Computed values

[PBEsol] Si: the Si(001) surface with 3 F added, structure 4eee7a: energy referenced to the starting point = -0.16 eV
[r2SCAN+rVV10] Ba₂Sb in I4/mmm: cell volume per atom = 42.6 A^3/atom
[HSE06] CoNbO₄ in C2/m: computed smallest direct gap = 3.37 eV
[r2SCAN] Nb₅Sb₄ in I4/m: net magnetization = 0.00 μB per atom
[drift-diffusion with the PBEsol/HSE06 barrier] TiC/2.1 nm HfO₂/0.7 nm SiO₂ (O-plane vacancies: 3, contact-plane vacancies: 4, 2nd plane: 3 N + 1 O): threshold gate voltage = -0.201 V, areal carrier density in the channel = 13.9 10¹²/cm²
[r2SCAN] KCuZnS2 in I-4m2: net magnetization = 0.00 μB per atom
[r2SCAN] Ruddlesden-Popper Ba₂ZrO₄: cell volume per atom = 16.9 A^3/atom; vs lab value: volume = 17.16 Å³/atom (diffraction)
[r2SCAN+rVV10] SrBNCl₂ in P321: formation energy = -2.25 eV/atom
[r2SCAN+rVV10] KPd2AlBi in I4/mmm: D_calc = 7.20 g/cm3, atomization energy per atom = 3.81 eV/atom, total density of states (TDOS) at EF = 0.404 per eV per atom
[r2SCAN+rVV10] Li₂PdCl₆ in C2/m: cell volume per atom = 20.8 A^3/atom
[r2SCAN] MgIrSb in F4̄3m: D_calc = 9.35 g/cm3, energy above the lowest-energy combination of other phases = -13 meV per atom, atomization energy per atom = 4.24 eV/atom, total density of states (TDOS) at EF = 0.57 per eV per atom
[r2SCAN] LaTh3N5 in R3m: formation energy = -1.71 eV/atom
[r2SCAN] ScVGe in I4/mmm: cell volume per atom = 17.0 A^3/atom
[r2SCAN+U] braunite Mn₇SiO₁₂ (remark: the magnetic order is undecided): net magnetization = 1.45 μB per atom
[PBEsol] Si/SiGe heterostructure with SiGe at −1% strain: magnitude of the barrier strain = 1.20 %
[r2SCAN] MgNbF₆ in P4/m (remark: the magnetic order is undecided): highest magnetic moment on any atom = 0.49 Bohr magnetons, μ_0M_s = 0.10 T, absolute value of the spin polarization at EF = 100 %, energy change from FM to the most stable non-FM ordering = 1 meV per magnetic atom
[r2SCAN] cubic BAs in F-43m: net magnetization = 0.00 μB per atom
[r2SCAN] La₂MgSnO₆ in R3̄: cell volume per atom = 12.9 A^3/atom
[r2SCAN] niobium-doped WS₂ with a dopant concentration of 10^20.7 cm⁻³, annealed at 425 °C after growth at 925 °C, an anion share of 0.7 and a hydrogen partial pressure of 10^−3.5 bar (remark: hydrogen from H2 or its compound with the anion, whichever gives it the lower chemical potential): log10 hole carrier concentration (cm-3) = 20.70, acceptor level EA = 0.110 eV, chemical potential excess over saturation = 0.00131 eV
[r2SCAN] Mg₂ZnO₃ in I4/mmm: D_calc = 4.75 g/cm3, energy above the lowest-energy combination of other phases = 32 meV per atom, atomization energy per atom = 4.73 eV/atom
[r2SCAN+rVV10] ScOF in Pbca: D_calc = 3.90 g/cm3, atomization energy per atom = 6.78 eV/atom
[r2SCAN] Re₂Os₂Pt in Cmcm: formation energy = -0.14 eV/atom
[r2SCAN] Cs2ZnTi2O6 in C2221: cell volume per atom = 18.6 A^3/atom
[rev-vdW-DF2] ThPI in R-3m: formation energy = -1.25 eV/atom